DFT results

MnIn2O4 (Fd-3m), neutral Mn-on-In antisite (MnIn), 28-atom simulation cell by HSE03 → calculated largest energy gap near the Fermi level 1.681 eV, calculated energy gap between occupied and unoccupied states 1.681 eV, total magnetic moment per cell 4 μ_B, maximum local spin moment 4.541 μ_B
6H-ZnS (P6_3mc), Ag at the Zn position (AgZn) (site 2 of 3), 1 out of 18 by HSE06+D3(BJ) → calculated largest energy gap near the Fermi level 2.960 eV, calculated energy gap between occupied and unoccupied states 0.000 eV [expt.: undoped ZnS (6H, P63mc): band gap 3.84 eV]
ZnFe2HfO6 (R3) by RPBE → calculated largest energy gap near the Fermi level 0.972 eV, calculated energy gap between occupied and unoccupied states 0.972 eV
MoSeTe (P-3m1) by optB88-vdW → calculated largest energy gap near the Fermi level 0.445 eV, calculated energy gap between occupied and unoccupied states 0.445 eV
ordered AlTe0.5Se0.5 (R3m) by PBE+D3(BJ) → calculated largest energy gap near the Fermi level 1.000 eV, calculated energy gap between occupied and unoccupied states 1.000 eV
Cd3SeTe2 (P3m1), neutral vacant Te site (VTe) (site 1 of 4), 36-atom simulation cell by HSE06@PBE → calculated largest energy gap near the Fermi level 1.050 eV, calculated energy gap between occupied and unoccupied states 1.050 eV
ordered W0.25Mo0.75S2 (P-6m2) by hybrid DFT (HSE06) → calculated largest energy gap near the Fermi level 1.342 eV, calculated energy gap between occupied and unoccupied states 1.342 eV
zinc-blende CuI, neutral I interstitial (I_i), 32-atom simulation cell by DFT (PBEsol) → calculated largest energy gap near the Fermi level 1.094 eV, calculated energy gap between occupied and unoccupied states 0.000 eV [expt.: undoped CuI (γ, cubic, F-43m): band gap 3.12 eV (direct, at low temperature)]
ordered Ga0.5Al0.5N (P3m1), O at the N position (ON) (next to 3 Al and 1 Ga), 1 out of 18 by DFT (PBE) → calculated largest energy gap near the Fermi level 2.573 eV, calculated energy gap between occupied and unoccupied states 0.000 eV
CuTaS3 (Pnma), Nb at the Ta position (NbTa), 1 out of 8 by AM05 → calculated largest energy gap near the Fermi level 0.413 eV, calculated energy gap between occupied and unoccupied states 0.413 eV [expt.: CuTaS3 (Pnma): optical gap 1.0 eV (roughly, at an unstated temperature, by diffuse reflectance, on a powder)]
ordered AlP0.5Sb0.5 (R3m), neutral F in an interstitial position (F_i), 28-atom simulation cell by DFT (PBE) → calculated largest energy gap near the Fermi level 0.538 eV, calculated energy gap between occupied and unoccupied states 0.000 eV
YAlO3 (R-3c) by hybrid DFT (HSE06) → calculated largest energy gap near the Fermi level 6.764 eV, calculated energy gap between occupied and unoccupied states 6.764 eV